DFT results

According to r2SCAN, ZrCoAs in P4/nmm (on the lattice of ZrIrAs) has a density of states within about 0.2 eV of the Fermi level of 0.906 states/eV per atom.

According to PBEsol, B5PAs3Sb in R3m, No. 160 ((10-10)-plane biaxial strain: +1%) has an energy relative to the unstrained cell of 2.873 meV/atom and a mean in-plane stress, positive in tension of 3.283 GPa.

At the PBEsol level, NbZr2C2 in Immm shows a density of states within about 0.2 eV of the Fermi level of 0.500 states/eV per atom, a shear modulus (Hill average) of 105.4 GPa, a Young's modulus (Hill average) of 266.4 GPa, a Poisson's ratio (Hill average) of 0.264, a longitudinal speed of sound in a polycrystal of 6.888 km/s and a transverse speed of sound in a polycrystal of 3.899 km/s.

According to AM05, wurtzite ZnTe in P63mc (+1% uniaxial strain along [11-20]) has a theoretical smallest direct gap of 1.244 eV. When ZnTe (P63mc) is measured, the band gap is 2.3 eV (nanostructure, micro-photoluminescence of single nanowires at room temperature).

At the TPSS level, Nb2C in P-3m1, No. 164 shows a volume of 14 Å³ per atom.

According to r²SCAN+D3(BJ), ordered Al0.5Ga0.5Te in Cm, No. 8 ((001)-plane biaxial strain: +1.5%) has a hole mass (harmonic mean over directions) of 0.286 m_e, an energy relative to the unstrained cell of 3.751 meV/atom and a mean in-plane stress, positive in tension of 1.265 GPa.

According to HSE06, β-CuCNS in R3m, No. 160 has a lattice constant a of 3.897 Å, a lattice constant c of 16.43 Å, a density of 2.804 g/cm³, a mean distance to the nearest neighbour of 1.478 Å, a shortest distance from C to its first shell of neighbours of 1.161 Å and a longest distance from C to its first shell of neighbours of 1.161 Å. In experiments on it, a = 3.857, c = 16.449 Å (3-layer polytype, powder X-ray diffraction). In experiments on CuCNS (phase not stated), the density is 2843 kg/m³ (298 K).

According to PBEsol, Ti4AlSn in P-6m2, No. 187 has a formation energy of -0.4 eV per atom.

At the HSE06 level, Mg2FeTaN4 in P2/m, No. 10 (remark: not the ground state) shows a largest spin moment on one atom of 1.071 μB.

At the rVV10 level, Mo3Se2S2Te2 in Cm, No. 8 (external pressure of 4.5 GPa) shows a volume of 20 Å³ per atom.

At the r²SCAN+D3(BJ) level, C13H10N4O5 in C2, No. 5 (remark: doubtful) shows a hole mass (harmonic mean over directions) of 3.620 m_e.

According to PBEsol0, InAl5PSb5 in P3m1, No. 156 has a volume of 28 Å³ per atom.

According to HLE16, Ca2TeCl2 in P-3m1 has an electron effective mass of 0.92 electron masses.

At the PBEsol level, LaYO3 in Imma shows a hole mass (harmonic mean over directions) of 1.031 m_e.

At the MACE-MPA-0 (machine-learned potential) level, CaLuCuS3 in Cmcm, No. 63 (remark: without LO-TO splitting) shows a highest zone-center phonon of 298 cm⁻¹.

At the rev-vdW-DF2 level, GaAs5Se6Te3 in P3m1, No. 156 ((0001)-plane biaxial strain: -1.5%) shows a volume of 24 Å³ per atom.